Q: What does HSE06 give for tetragonal Al1 Cu1 Mg4 P20 Si10 Zn4 (space group I-4)?
A: The calculated band gap is 1.63 eV.

Task: estimate the HSE06 result for monoclinic Al1 Ba16 Gd1 O40 Sc14 (space group Pm).
Answer: calculated band gap 4.01 eV

Q: What does HSE06 give for monoclinic lead zirconium oxide (PbZr2O6) (space group P21/c)?
A: The calculated band gap is 2.96 eV.

Q: What does HSE06 give for trigonal Bi1 Ge1 O6 Sb1 (space group P312)?
A: The calculated band gap is 3.80 eV.

Task: estimate the GW (G₀W₀@r²SCAN) result for triclinic Na2Cr2O7 (sodium bichromate) (space group P-1).
Answer: calculated band gap 5.27 eV

Task: estimate the HSE06 result for rhombohedral calcium tin arsenide (CaSn2As2) (space group R-3m).
Answer: calculated band gap 0.00 eV

Task: estimate the HSE06 result for tetragonal Ge1 O6 Sn2 (space group P42/mnm).
Answer: calculated band gap 2.91 eV

Q: What does r²SCAN+rVV10 give for Ba12Ga3AlTe2O24 (space group Pm)?
A: The calculated band gap is 3.04 eV.

Q: What does HSE06 give for tetragonal Cu3 Na1 Se8 Sn2 Zn2 (space group P-4)?
A: The calculated band gap is 1.08 eV.

Q: What does HSE06 give for cubic Na2 O6 Sr2 (space group I213)?
A: The calculated band gap is 5.12 eV.

Q: What does PBEsol give for tetragonal nickel gallium boride (Ni12Ga4B) (space group P4/mmm)?
A: The calculated band gap is 0.00 eV.

Task: estimate the r2SCAN result for monoclinic thorium cobalt germanide (Th2CoGe2) (space group C2/m).
Answer: calculated band gap 0.00 eV

Task: estimate the HSE06 result for orthorhombic As2 Ba4 Te1 (space group Pnma).
Answer: calculated band gap 1.69 eV

Q: What does HSE06 give for tetragonal Ga4 Sb2 Sn1 Te1 (space group I-42m)?
A: The calculated band gap is 0.79 eV.

Q: What does DD-RSH-CAM with spin-orbit coupling give for Zn3Ga7Ge3N13 (space group P63)?
A: The calculated band gap is 3.11 eV.

Task: estimate the HSE06 result for Cu2GaBTe4 (space group I-4).
Answer: calculated band gap 1.55 eV

Task: estimate the r2SCAN result for tetragonal O5 S2 Sm2 Zr2 (space group I4/mmm) (remark: 4f levels left out).
Answer: calculated band gap 2.74 eV

Q: What does r²SCAN+rVV10 give for monoclinic palladium platinum sulfide (PdPt17S36) (space group P2/m)?
A: The calculated band gap is 0.58 eV.

Task: estimate the HSE06 result for ZnAlIO6 (space group P-31c).
Answer: calculated band gap 4.04 eV

Q: What does HSE06 give for orthorhombic GaO (gallium monoxide) (space group Pbca)?
A: The calculated band gap is 2.94 eV.

Q: What does HSE06 give for orthorhombic barium tin sulfide (BaSnS3) (space group Pnma)?
A: The calculated band gap is 1.68 eV.

Task: estimate the G0W0 with spin-orbit coupling result for rhombohedral Cd7 S8 Se8 Zn1 (space group R3).
Answer: calculated band gap 1.99 eV

Q: What does HSE06 give for K2NaSrCaY3Mn4O16 (space group P-1)?
A: The calculated band gap is 2.71 eV.

Task: estimate the r²SCAN+U result for monoclinic copper gold vanadium oxide (Cu2AuV3O12) (space group C2/c).
Answer: calculated band gap 0.87 eV

Q: What does r²SCAN+U give for monoclinic titanium vanadium oxide (TiVO4) (space group P2/m)?
A: The calculated band gap is 0.88 eV.

Q: What does HSEsol give for orthorhombic barium strontium silicide (BaSrSi4) (space group Pnma)?
A: The calculated band gap is 1.11 eV.

Q: What does HSE06 give for orthorhombic thorium tantalum nitride (ThTaN3) (space group Pnma)?
A: The calculated band gap is 1.53 eV.

Q: What does r²SCAN+rVV10 give for trigonal scandium zirconium nitride (Sc7Zr2N6) (space group P-31m)?
A: The calculated band gap is 0.00 eV.

Q: What does r2SCAN give for monoclinic zinc beryllium selenide (Zn2BeSe3) (space group Cc)?
A: The calculated band gap is 2.67 eV.

Q: What does HSE06 give for KCa2Nb3O10 (space group P21/m)?
A: The calculated band gap is 3.45 eV.
In experiments on it, the optical gap is 3.5 eV (at an unstated temperature).

Task: estimate the r2SCAN result for trigonal tantalum tungsten nitride (TaW3N6) (space group P-31m).
Answer: calculated band gap 0.00 eV

Q: What does HSE06 give for monoclinic Mg1 O6 Sr1 Ta1 Y1 (space group Pc)?
A: The calculated band gap is 6.01 eV.